formula, symmetry, method, volume [Å³ per atom], expt.
Rb3Pb2F11, I4/mmm, r2SCAN meta-GGA, 20.1, -
PbGeTe2, R3m, r2SCAN+rVV10, 30.4, -
ThRu2P2, "I4/mmm, No. 139", r2SCAN meta-GGA, 17.0, -
MgAl2S4, "I-4, No. 82", r2SCAN meta-GGA, 22.1, MgAl2S4 (Pnma): volume = 19.10 Å³/atom (diffraction)
Ca2La7In3N3, Cmmm, DFT (PBE), 26.7, -
Sr2AlNbO6, "Fm-3m, No. 225", r2SCAN meta-GGA, 11.8, -
LaPt3B, "P4mm, No. 99", r2SCAN+rVV10, 16.6, -
Ag2ICl, R-3m, r2SCAN+rVV10, 24.3, -